First-principles data

When tetragonal SnCu3 [I4/mmm] is calculated with DFT (r2SCAN), the V/N is 14 Å3/atom. Measurements on SnCu3 (Cmcm) find a volume of 14.28 Å³/atom (293 K, diffraction).
When tetragonal MgGeP2 [P-4m2] (-0.5% uniaxial deformation along [100]) is calculated with hybrid DFT (HSE06), the calculated min. direct gap is 1.110 eV, the energy difference ΔE with respect to the unstrained lattice is 0.203 meV atom⁻¹ and the uniaxial stress (tension positive) is -0.598 GPa. Experimentally, unstrained MgGeP2 (sphalerite, F-43m) has a band gap of 2.0 eV.
When tetragonal Sn2SrCa2O7 [I4/mmm] is calculated with MACE-MPA-0 (machine-learned potential), the minimum optical phonon frequency ω_min at the Γ point (imaginary modes negative) is -93.39 cm^-1.
We ran rev-vdW-DF2 on rhombohedral BiIn2Se [R-3m] (remark: without LO-TO splitting) and found that its highest phonon wavenumber at q = 0 (without LO–TO splitting) is 113 cm^-1.
We ran hybrid DFT (HSE06) on Zr4CuGa [I422] and found that its electronic DOS in a window of about ±0.4 eV centered on the Fermi energy is 0.693 states/eV per atom.
When MgZnO2 [P3m1] (+1% biaxial strain in the (0001) plane) is calculated with r²SCAN0, the calculated band gap E_g is 4.4 eV. In the lab, Mg0.5Zn0.5O (alloy) shows a band gap of 4.5 eV (film).
We ran DFT (PBEsol) on orthorhombic AlGaBAs3 [Imm2] (remark: doubtful) and found that its average electronic part of the relative permittivity is 12.22, its average lattice thermal conductivity at 300 K is 29.67 W/m-K, its isotropic average of the lattice thermal conductivity tensor at 300 K in the absence of isotopic disorder is 30.36 W/m-K and its long-wavelength index of refraction (isotropic average) is 3.496.
We ran DFT (r2SCAN) on tetragonal K2CsBr3 [I4/mmm] (remark: without LO-TO splitting) and found that its highest phonon wavenumber at q = 0 (without LO–TO splitting) is 118 cm^-1.
When cubic WCaF6 [Fm-3m] is calculated with MS-PBEl, the formation energy from the elements is -2.7 eV per atom.
We ran DFT (r2SCAN) on Sc4Pd3PtZn2 [Cm] and found that its V/N is 18 Å3/atom.
We ran DFT (r2SCAN) on monoclinic H2CdO2 and found that its V/N is 10 Å3/atom. Measurements on it find a volume of 9.85 Å³/atom (diffraction).
We ran DFT (PBEsol) on TiMo3 [P4/mmm] (remark: without LO-TO splitting) and found that its highest phonon wavenumber at q = 0 (without LO–TO splitting) is 310 cm^-1.
When BaSr2Cu3O6 [C2/m] is calculated with MACE-MPA-0 (machine-learned potential), the V/N is 14 Å3/atom.
When hexagonal PdCaTe [P-6m2] is calculated with vdW-DF3-opt1, the formation energy from the elements is -1.1 eV per atom.
When hexagonal AlScSi [P-62m] is calculated with PET-OMAD-S (machine-learned potential) (remark: without LO-TO splitting), the highest phonon wavenumber at q = 0 (without LO–TO splitting) is 352 cm^-1.
We ran r²SCANh on monoclinic Al3InSb2As2 [Cm] (+1.6% (010) biaxial strain) and found that its calculated band gap E_g is 0.6 eV.